DFT results

hexagonal AgTaCu2 (space group P-6m2, #187) | PET-OMAD-S (machine-learned potential) | lowest Γ-point phonon frequency excluding acoustic modes (imaginary reported as negative) 54.13 cm^-1
In3N2P (space group P31m) | r²SCAN (remark: without LO-TO splitting) | highest Γ-point phonon frequency 550 cm^-1
orthorhombic TiWIrAl3 (space group Amm2, #38) | r²SCAN | calculated density 9.425 g/cm^3 | average nearest-neighbor distance 2.623 Å | length of lattice vector a 4.180 Å | lattice constant b 3.496 Å | unit-cell edge length c 12.17 Å | mean distance between the iridium site and the 12 closest atoms 2.761 Å
VIr3 (space group Pm-3m), at 6 GPa | HSE12+SOC | computed band gap 0.0 eV
monoclinic Ag2ZnSiO4 (space group Pc, #7), -3% biaxial strain in the (001) plane | HSE | lowest Γ-point phonon frequency excluding acoustic modes (imaginary reported as negative) 46.61 cm^-1
tetragonal RbMg4P2Bi (space group P4/mmm, #123) | r²SCAN | formation energy per atom -0.6 eV atom⁻¹
B2 ScZn | LDA+SOC | average volume per atom 17 Å³ per atom [experiment: volume 18.80 Å³/atom (diffraction)]
orthorhombic CsCdCuSe2 (space group Cmme, #67) | PET-OMat-S (machine-learned potential) | bulk modulus B0 16 GPa